Computed values

r²SCAN+U+rVV10 run on rhombohedral perovskite LaNiO3 finished: V/N = 11.3 Å^3/atom; vs expt.: volume = 11.25 Å³/atom (diffraction)
DFT-r2SCAN run on Cs2CoF4 [I4/mmm] finished: V/N = 24.7 Å^3/atom
DFT-r2SCAN run on NdTc2Si2 [I4/mmm] finished: V/N = 17.8 Å^3/atom
r²SCAN+U run on CsCrF6 [R3m] finished: V/N = 22.6 Å^3/atom
r²SCAN+rVV10 run on Ni3SiSe [P21/m] finished: V/N = 13.4 Å^3/atom
DFT-r2SCAN run on CoZrNb2S6 [P6322] finished: V/N = 18.2 Å^3/atom
DFT-r2SCAN run on NaLiGeO3 [Cm] finished: V/N = 12.5 Å^3/atom
r²SCAN+U run on iron(II) titanate [Cc] finished: V/N = 10.5 Å^3/atom; vs expt.: FeTiO3 (R-3): volume = 10.53 Å³/atom (diffraction)
DFT-r2SCAN run on CsCdSb [P4/nmm] finished: V/N = 37.1 Å^3/atom
DFT-r2SCAN run on CsIn5S8 [C2/m] finished: V/N = 24.4 Å^3/atom
DFT-PBE run on HoB2C2 [P4/mbm] finished: V/N = 10.1 Å^3/atom; vs expt.: volume = 10.09 Å³/atom (diffraction)
DFT-PBE run on BaPt2 [Fd-3m] finished: V/N = 21.6 Å^3/atom
r²SCAN+rVV10 run on Cs3Br [Pm-3m], non-spin-polarized finished: V/N = 92.1 Å^3/atom
DFT-r2SCAN run on Mn3RhPt4 [I4/mmm] finished: V/N = 14.6 Å^3/atom
PBE+U run on chromium(II) orthosilicate [P-1] finished: V/N = 12.2 Å^3/atom; vs expt.: Cr2SiO4 (Fddd): volume = 10.89 Å³/atom (diffraction)
r²SCAN+U run on MnOF [C2/m] finished: V/N = 11.2 Å^3/atom
DFT-PBE run on NbNiB [Cmcm] finished: V/N = 11.3 Å^3/atom; vs expt.: volume = 11.41 Å³/atom (diffraction)
DFT-r2SCAN run on ScNiAs [R3m] finished: V/N = 15.7 Å^3/atom
DFT-PBE run on MoMn3B4 [Pm] finished: V/N = 9.0 Å^3/atom
DFT-r2SCAN run on manganese metavanadate [C2] finished: V/N = 22.9 Å^3/atom; vs expt.: MnV2O6 (C2/m): volume = 11.39 Å³/atom (diffraction)
r²SCAN+rVV10 run on CuAl2PS2 [I-4m2] finished: V/N = 18.9 Å^3/atom
r²SCAN+rVV10 run on Na4CuAuBi2 [C2/m] finished: V/N = 25.4 Å^3/atom
DFT-r2SCAN run on ScRh3C [Pm-3m] finished: V/N = 13.5 Å^3/atom
r²SCAN+U+rVV10 run on ZnMnWBr7 [C2/m] finished: V/N = 29.2 Å^3/atom